compound & symmetry & case & theory & remark & result & measured \\
\hline
ordered Cd$_{0.75}$Hg$_{0.25}$Te & P$\bar{4}$3m & - & GGA-PBEsol & - & bulk modulus 42 GPa & - \\
ordered Ta$_{0.5}$Nb$_{0.5}$Al$_{3}$ & P4/mmm & - & LDA & - & density of electronic states g(E) within roughly 0.4 eV on either side of the Fermi level 0.172 states/eV per atom & - \\
ScMnNi2P2 & Pmc21 & (010) surface, 6.9 Å film & GGA-PBEsol & - & density of electronic states g(E) within roughly 0.2 eV on either side of the Fermi level 0.647 states/eV per atom; spin polarization near the Fermi level -15.14 %; largest local spin magnetic moment μ$_{spin}$ 2.743 Bohr magnetons & - \\
ordered SrZr$_{0.5}$Ti$_{0.5}$O$_{3}$ & I4/m & - & SevenNet-l3i5 (machine-learned potential) & - & ΔH$_{f}$ -3.18 eV/atom & - \\
intermetallic BaIn$_{4}$ & - & (100) slab, thickness ~7 Å, Mg replacing the outermost In atoms & GGA-PBEsol & - & average distance from each atom to its closest neighbor 3.047 Å; geometric thickness (center to center of the outermost atoms) 5.295 Å; distance from a substituted site to the nearest host atom in the film 2.850 Å & - \\
PtGe$_{4}$ (platinum germanide) & P4/nbm & (101) surface, 7.6 Å slab & AM05 & - & computed bandgap 0.00 eV & - \\
WReSe$_{4}$ (tungsten rhenium selenide) & Cm & 2D sheet, 2-layer & PBE+D3(BJ) & - & average distance from each atom to its closest neighbor 2.515 Å; geometric thickness (center to center of the outermost atoms) 10.03 Å; average spacing between adjacent layers 6.444 Å & - \\
1T-SnSSe & - & As incorporated on the Se sublattice, 11.1% As doping & LDA & - & computed max. energy gap near E$_{F}$ 0.249 eV; computed HOMO-LUMO energy gap ΔE$_{HL}$ 0.000 eV & SnSSe (alloy, P-3m1): band gap 1.59 eV (nanostructure, diffuse reflectance) \\
ordered In$_{0.5}$Ga$_{0.25}$Al$_{0.25}$N & Pm & neutral N vacancy (next to 1 Al), periodic cell with 32 atoms & PBE+D4 & doubtful & total magnetic moment per cell 0.296 Bohr magnetons; largest local spin magnetic moment μ$_{spin}$ 0.084 Bohr magnetons & - \\
intermetallic LiMg$_{2}$Ga & Fm$\bar{3}$m & - & revTPSS & - & density of electronic states g(E) within roughly 0.4 eV on either side of the Fermi level 0.244 states/eV per atom & - \\
ordered W$_{0.5}$Mo$_{0.5}$Se$_{2}$ & P$\bar{6}$m2 & neutral Se on the Mo site, periodic cell with 24 atoms & vdW-DF-cx & doubtful: the moment doesn't fit the electron count, so bands are partly filled on this k-mesh & total magnetic moment per cell 0.601 Bohr magnetons; largest local spin magnetic moment μ$_{spin}$ 0.183 Bohr magnetons & - \\
intermetallic PdAuSn$_{8}$ & C222 & (010) surface, 17.6 Å slab & GGA-PBE & - & average distance from each atom to its closest neighbor 2.826 Å; z$_{max}$ − z$_{min}$ of the slab's atomic positions 14.51 Å; min. internuclear distance 2.786 Å & - \\